Computed values

When Cs2HgF4 (space group I4/mmm) is calculated with r2SCAN meta-GGA, the net magnetization is 0.00 μ_B/atom.
We ran r²SCAN+U+V on monoclinic FeOCl (space group Cm, #8) (element: Fe) and found that its average U value from linear response theory with r²SCAN is 4.80 eV and its mean linear-response V (metal–ligand, r2SCAN) is 0.65 eV.
When ZrNCl (R-3m) is measured, the band gap is 3.0 eV. We ran G0W0 with the Bethe-Salpeter equation (from r²SCAN) on ZrNCl (space group P213) (remark: estimated for the indirect exciton, with the direct one at 3.72 eV) and found that its theoretical optical energy gap from BSE on top of G0W0 is 3.27 eV.
We ran DFT (PBE) on tetragonal zirconium vanadium gallium antimonide Zr₄VGaSb₂ (space group I4/mcm, #140) and found that its D_calc is 7.50 g/cm3, its E_compound − E_competing phases is 22 meV per atom, its crystal binding energy relative to isolated atoms is 5.40 eV/atom and its electronic DOS g(EF) is 0.50 per eV per atom.
When cubic potassium zinc fluoride K₂ZnF₄ (space group Fd-3m, #227) is calculated with r2SCAN meta-GGA, the D_calc is 3.00 g/cm3, the E_compound − E_competing phases is 118 meV per atom and the crystal binding energy relative to isolated atoms is 3.71 eV/atom.
We ran r²SCAN+rVV10 on monoclinic Y₆C₂I₇ (space group C2/m, #12) and found that its D_calc is 5.46 g/cm3, its E_compound − E_competing phases is -13 meV per atom, its crystal binding energy relative to isolated atoms is 4.75 eV/atom and its electronic DOS g(EF) is 0.26 per eV per atom.
When monoclinic LiGeI₃ (space group Cm, #8) is calculated with r²SCAN+D4, the net magnetization is 0.00 μ_B/atom.
We ran r2SCAN meta-GGA on rhombohedral lithium manganese oxide Li₈MnO₆ (space group R-3, #148) and found that its maximum local magnetic moment is 2.57 μB, its μ0M is 0.00 T and its min(E_non-FM) − EFM is -1 meV per magnetic atom.
We ran HSEsol on Ba2MgTeO6 (space group Fm-3m) and found that its net magnetization is 0.00 μ_B/atom.
When orthorhombic IrGa₂ intermetallic (space group Cmcm, #63) is calculated with DFT (PBE), the ΔHf is -0.43 eV/atom.
We ran r2SCAN meta-GGA on Li3CuH5 (space group P4/mbm) and found that its volume per atom is 8.4 A^3/atom.
When orthorhombic copper zinc oxide Cu₂ZnO₃ (space group F222, #22) (kelvin: 600) is calculated with PBEsol+DMFT on the frontier bands at 600 K, paramagnetic, the paramagnetic DMFT energy gap in a low-energy model of the frontier bands is 1.9 eV, the paramagnetic-state persistent on-site moment (one Cartesian component) from dynamical mean-field theory on the frontier bands is 1 μB and the single-axis instantaneous local moment (frontier-band DMFT) is 0.99 μB.
We ran HSE06 hybrid DFT on TiGeSiO6 (space group Ima2) and found that its volume per atom is 15.2 A^3/atom.
We ran HSE06 hybrid DFT on tetragonal Tl₂Ba₃O₅Br₂ (space group I4/mmm, #139) and found that its ΔHf is -1.79 eV/atom.
In the lab, VOF (rutile, P42/mnm) shows a Curie-Weiss temperature of -10 K. When tetragonal VOF (space group P4₁2₁2, #92) (transition: Curie) is calculated with r²SCAN fit to orders, the paramagnetic Curie temperature θp by total-energy mapping of magnetic orders is 285 K, the spin-wave bandwidth (total-energy mapping method) is 126 meV and the spin-wave stiffness D from energy mapping is 132 meV Å².
We ran r2SCAN meta-GGA on orthorhombic nickel beryllium carbide Ni₆Be₃C (space group Cmmm, #65) and found that its D_calc is 7.09 g/cm3, its E_compound − E_competing phases is 89 meV per atom, its crystal binding energy relative to isolated atoms is 4.88 eV/atom and its electronic DOS g(EF) is 0.42 per eV per atom.